Computed values

Ni4NdCsAs4 in C2/m was studied in MACE-MPA-0 (machine-learned potential) (remark: without LO-TO splitting), where its highest zone-center phonon equals 234 cm⁻¹.
Bi2O3 in P-421c was studied in r²SCAN, where its formation energy equals -1.31 eV per atom. When Bi2O3 (P21/c) is measured, the formation enthalpy is -573.9 kJ/mol.
Within SevenNet-l3i5 (machine-learned potential), SnGe2Te3 in P3m1 is found to have a lowest optical phonon at the zone centre (negative if imaginary) of 40.22 cm⁻¹.
Within DFT-LDA, Al2ScLaO6 in R32 is found to have a formation energy of -3.56 eV per atom.
In3P2As in P3m1 ((0001) in-plane biaxial strain of -1%) was studied in GFN1-xTB (tight binding), where its volume equals 26.7 Å³ per atom.
GeSi4C4Sn in Imm2 (+2% biaxial strain in the (001) plane, other dimensions held) was studied in GGA-PBE, where its mean distance to the nearest neighbour equals 2.016 Å, its shortest distance from C to its first shell of neighbours equals 1.893 Å and its longest distance from C to its first shell of neighbours equals 1.980 Å.
A sheet of SnVSe4 (in-plane uniaxial ε = +1%, ⊥ shortest lattice translation) was studied in GGA-PBEsol (remark: doubtful), where its magnetic moment equals 0.13 μB per atom.
W3CrN4 in P3m1 was studied in PET-OMat-S (machine-learned potential), where its lowest optical phonon at the zone centre (negative if imaginary) equals 29.30 cm⁻¹.
Within rev-vdW-DF2, CoFe3Te4 in P-4m2 is found to have a formation energy of -0.04 eV per atom.
half-Heusler FeTaSb was studied in GGA-PBEsol, where its lowest optical phonon at the zone centre (negative if imaginary) equals 184.6 cm⁻¹.
Within PET-OMat-S+D3(BJ) (machine-learned potential), NaCl-type KH is found to have a volume of 21.8 Å³ per atom. In experiments on it, the volume is 23.15 Å³/atom (diffraction).
Within GGA-PBE, In2Au3Sn2 in C2/m (on the lattice of In2Cu3Sn2) is found to have a density of states within about 0.2 eV of the Fermi level of 0.343 states/eV per atom.
PtLi2P2O7 in Imma was studied in GGA-PBE (remark: doubtful), where its hole mass (harmonic mean over directions) equals 0.703 m_e.
Ba2CaWO6 in I4/m (-4.5% biaxial strain in the (110) plane, other dimensions held) was studied in DFT-LDA (remark: doubtful), where its hole mass (harmonic mean over directions) equals 2.884 m_e.
Mn2Ag3Ho3S8 in P-4 was studied in GGA-PBE, where its formation energy equals -1.28 eV per atom.
Al4Br7 in R-3m was studied in GGA-PBEsol, where its volume equals 30.1 Å³ per atom.
zinc blende ZnS in F-43m ((001) in-plane biaxial strain of +3%) was studied in Stillinger-Weber (force field) (remark: without LO-TO splitting), where its highest zone-center phonon equals 465 cm⁻¹. Experimentally, unstrained ZnS (F-43m) has a highest zone-centre phonon of 277 cm⁻¹ (Raman scattering at room temperature).
Within GGA-PBEsol, Ca2H3PO6 in P-62m (remark: doubtful) is found to have a mean electronic relative permittivity of 3.430 and a long-wavelength refractive index (mean over directions) of 1.852.
Within GGA-PBEsol, Ti4Nb3Al9 in P4/mmm (-2% biaxial strain in the (001) plane) is found to have a density of states within about 0.4 eV of the Fermi level of 0.630 states/eV per atom and a mean in-plane stress, positive in tension of -4.811 GPa.
Within GGA-PBEsol, monoclinic NbAlO4 in C2/m (-1.2% [100] uniaxial strain) is found to have a longest distance from Nb to its first shell of neighbours of 2.301 Å and a mean transverse strain of 0.343 %.
AlGa3S6 in R3 was studied in MACE-MPA-0 (machine-learned potential), where its volume equals 18.5 Å³ per atom.
2H-MnBaO3 in P63/mmc was studied in GGA-PBE (remark: doubtful: it includes the strain energy of another functional's geometry), where its energy relative to the P63mc structure equals 0.11 meV/atom.
brannerite-type V2CdO6 was studied in HSE, where its computed band gap equals 3.49 eV.
Within PBE+U, CaMnNiO4 in Pmmn is found to have a formation energy of -2.12 eV per atom.
ZnLaSbS in P4/nmm was studied in r2SCAN+rVV10, where its volume equals 25.0 Å³ per atom.
TaPt2S6 in C2/m (on the lattice of TaPt2Se6) was studied in rev-vdW-DF2, where its density of states within about 0.2 eV of the Fermi level equals 0.541 states/eV per atom.
VN in P63/mmc was studied in DFT-LDA, where its density of states within about 0.2 eV of the Fermi level equals 0.467 states/eV per atom and its mean Fermi velocity equals 2.780 10⁵ m/s.
FeSe in P63/mmc (with the lattice vectors of FeS) was studied in GGA-PBE, where its density of states within about 0.2 eV of the Fermi level equals 0.891 states/eV per atom, its mean Fermi velocity equals 3.256 10⁵ m/s and its largest spin moment on one atom equals 0.000 μB.
Within revTPSS, a sheet of MoWO6 (biaxial in-plane strain ε = -0.75%) (remark: doubtful) is found to have an electron affinity of 7.05 eV.
Within GGA-PBEsol, Pd3Ni3Sb2 in I-4m2 is found to have a formation energy of -0.25 eV per atom.
LiCd2Ge in F-43m (at 1.5 gigapascals) was studied in r²SCAN, where its density of states within about 0.2 eV of the Fermi level equals 0.348 states/eV per atom and its mean Fermi velocity equals 9.994 10⁵ m/s.
Fe3Ge in Fm-3m was studied in PW91, where its computed band gap equals 0.00 eV.